As measured, SrTiO3 (Pm-3m) at ambient pressure has a volume of 11.85 Å³/atom (diffraction). cubic strontium titanium oxide (No. 221) (at a pressure of 5 GPa) was studied in DFT (LDA), where its volume equals 11 Å³ per atom.
Within DFT (PBE), Pr3Co4Al4 (No. 63) is found to have a lattice constant a of 10.71 Å, a lattice constant b of 7.480 Å and a lattice constant c of 10.42 Å.
As measured, unstrained YNi2Si2 (I4/mmm) has a volume of 14.97 Å³/atom (diffraction). YNi2Si2 (I4/mmm) (-0.8% uniaxial strain along [100]) was studied in PET-OMat-S (machine-learned potential), where its volume equals 15 Å³ per atom.
In the lab, ZnO (P63mc) shows a volume of 11.90 Å³/atom (298 K, diffraction). zinc(II) oxide (No. 166) was studied in PBE+D3(BJ), where its volume equals 10 Å³ per atom.
In experiments on Sn (I41/amd), the volume is 27.06 Å³/atom (298 K, diffraction). Within PET-OMat-S (machine-learned potential), tin (No. 74) is found to have a volume of 28 Å³ per atom.
Within PBE+SOC, CaMgAsBr (No. 25) is found to have a mean electron effective mass of 0.21 electron masses.
Within DFT (r2SCAN), Pb2AlTaO6 (No. 123) ((001) biaxial strain, ε = +0.5%) is found to have a volume of 12 Å³ per atom.
ordered MoS0.75SeTe0.25 (No. 6) (under uniaxial strain of +1% in the [010] direction, other dimensions fixed) was studied in PBE+D3(BJ), where its mean distance to the nearest neighbour equals 2.470 Å, its shortest distance from Se to its first shell of neighbours equals 2.523 Å and its longest distance from Se to its first shell of neighbours equals 2.540 Å.
Within DFT (PBE), YSc2In2N5 (No. 160) ((0001) biaxial strain, ε = +3%) is found to have a lattice constant a of 3.429 Å, a lattice constant c of 39.28 Å, a density of 5.961 g/cm³, a mean distance to the nearest neighbour of 2.350 Å, a shortest distance from Sc to its first shell of neighbours of 2.305 Å and a longest distance from Sc to its first shell of neighbours of 2.370 Å.
Within PBE+U, Eu2Zn3Sn (No. 26) is found to have a net magnetic moment of 2.4 μB per atom.
Experimentally, unstrained BaTiO3 (orthorhombic perovskite, Amm2) has a static permittivity of 800 (213 to 268 K, approximate, below 100 MHz). orthorhombic barium titanium oxide ((010)-plane biaxial strain: -4.5%, cell clamped out of plane) was studied in DFT (PBE), where its static dielectric constant equals 45.
Within optB88-vdW, WAg (No. 65) is found to have a calculated band gap of 0.0 eV.
ordered AlP0.5Sb0.5 (No. 160) ((10-10) biaxial strain, ε = -1%) was studied in DFT (PBEsol), where its lattice constant c equals 20.04 Å, its density equals 3.530 g/cm³, its mean distance to the nearest neighbour equals 2.437 Å, its shortest distance from Sb to its first shell of neighbours equals 2.580 Å, its longest distance from Sb to its first shell of neighbours equals 2.639 Å and its strain normal to the (10-10) plane equals 0.708 %.
Within MEAM (force field), PtCu (No. 123) (at a pressure of 3 GPa) is found to have a lowest optical phonon at the zone centre (negative if imaginary) of 156.4 cm⁻¹.
When Ba2YInSe5 (Cmc21) is measured, the band gap is 2.31 eV (powder, diffuse reflectance). Within DFT (r2SCAN), Ba2YInSe5 (No. 36) is found to have a calculated smallest direct gap of 1.625 eV.
Within DFT (LDA), Mn2PtPd (No. 47) (remark: doubtful: the run may have ended in a false, metastable or unconverged electronic or spin state) is found to have a density of states within about 0.4 eV of the Fermi level of 0.693 states/eV per atom.
Within MACE-MPA-0+D3(BJ) (machine-learned potential), ordered MoS0.5SeTe0.5 (No. 156) ((0001) biaxial strain, ε = -1.6%) is found to have a volume of 20 Å³ per atom.
Within optB86b-vdW, Hf2Ge2PI (P4mm) is found to have a calculated band gap of 0.0 eV.
GaAlAs2 (P3m1) (+2% biaxial strain in the (0001) plane, other dimensions held) was studied in DFT (PBEsol), where its lowest optical phonon at the zone centre (negative if imaginary) equals 62.23 cm⁻¹.
Ru3Ir (No. 25) ((010) biaxial strain, ε = -1.5%) was studied in WC, where its density of states within about 0.2 eV of the Fermi level equals 0.813 states/eV per atom and its mean Fermi velocity equals 5.848 10⁵ m/s.
Within GFN1-xTB (tight binding), ordered MoS0.75Se1.25 (No. 6) (under uniaxial strain of +1% in the [100] direction) (remark: doubtful: it relaxed to a cell whose proportions differ from the given one's by over 8%) is found to have a volume of 19 Å³ per atom.
Within PBE+D3, Ba2AuInCl8 (No. 99) (at a pressure of 2 GPa) (remark: doubtful) is found to have a density of states within about 0.4 eV of the Fermi level of 0.189 states/eV per atom.
Within GLLB-SC, Li8HfO6 (No. 148) ((0001) biaxial strain, ε = +1%) is found to have a mean electron effective mass of 0.67 electron masses.
Within DFT (PBE), B3Al3P5As (No. 25) is found to have a formation energy of -0.2 eV per atom.